{"compound": "ThMnSiO", "space_group": "No. 129", "method": "DFT-r2SCAN", "formation energy per atom [eV/atom]": -1.9}
{"compound": "NiFeN", "space_group": "P4/mmm", "method": "DFT-r2SCAN", "formation energy per atom [eV/atom]": 0.0}
{"compound": "Sr(OH)2", "space_group": "Pnma", "method": "DFT-r2SCAN", "formation energy per atom [eV/atom]": -2.0, "measured": "formation enthalpy = -959 kJ/mol, or -1.99 eV/atom (298 K)"}
{"compound": "ZnTh(BO3)2", "space_group": "P-4n2", "method": "DFT (LDA)", "formation energy per atom [eV/atom]": -2.9}
{"compound": "TiMn2Be", "space_group": "No. 225", "method": "DFT-r2SCAN", "formation energy per atom [eV/atom]": 0.0}
{"compound": "LaCoO2F", "space_group": "No. 62", "method": "DFT-r2SCAN", "formation energy per atom [eV/atom]": -2.8}
{"compound": "Mn2BeAl", "space_group": "No. 225", "method": "DFT-r2SCAN", "formation energy per atom [eV/atom]": -0.1}
{"compound": "CuCo3SnSe5", "space_group": "No. 115", "method": "DFT-r2SCAN", "formation energy per atom [eV/atom]": -0.2}
{"compound": "orthorhombic SrTcO3", "method": "DFT-r2SCAN", "formation energy per atom [eV/atom]": -2.4}
{"compound": "Co3Si", "space_group": "No. 194", "method": "DFT-r2SCAN", "formation energy per atom [eV/atom]": -0.1}
{"compound": "KCoO2", "space_group": "No. 129", "method": "DFT-r2SCAN", "formation energy per atom [eV/atom]": -1.5}
{"compound": "HfRh", "space_group": "Pm-3m", "method": "DFT-PBEsol", "formation energy per atom [eV/atom]": -0.8, "measured": "formation enthalpy = -191.6 kJ/mol (experimental value quoted from Topor and Kleppa)"}
{"compound": "Mn5Ni8Cu3Ga4", "space_group": "I4mm", "method": "DFT-r2SCAN", "formation energy per atom [eV/atom]": -0.3}
{"compound": "MnCl", "space_group": "I4/mmm", "method": "r²SCAN+U+rVV10", "formation energy per atom [eV/atom]": -0.8}
{"compound": "NaFeO2", "space_group": "No. 122", "method": "DFT-r2SCAN", "formation energy per atom [eV/atom]": -1.8, "measured": "NaFeO2 (orthorhombic, Pna21): formation enthalpy = -698.3 kJ/mol (298 K)"}
{"compound": "Sc2N", "space_group": "No. 166", "method": "DFT-r2SCAN", "formation energy per atom [eV/atom]": -1.4}
{"compound": "α-YSF", "space_group": "P4/nmm", "method": "DFT-r2SCAN", "formation energy per atom [eV/atom]": -3.4}
{"compound": "antifluorite Li2Te", "space_group": "No. 225", "method": "DFT-r2SCAN", "formation energy per atom [eV/atom]": -1.2, "measured": "formation enthalpy = -355.64 kJ/mol, or -1.2287 eV/atom (298.15 K)"}
{"compound": "AlOF", "space_group": "No. 123", "method": "DFT-r2SCAN", "formation energy per atom [eV/atom]": -3.4}
{"compound": "CaZn(CO3)2", "space_group": "R-3", "method": "DFT-r2SCAN", "formation energy per atom [eV/atom]": -2.0}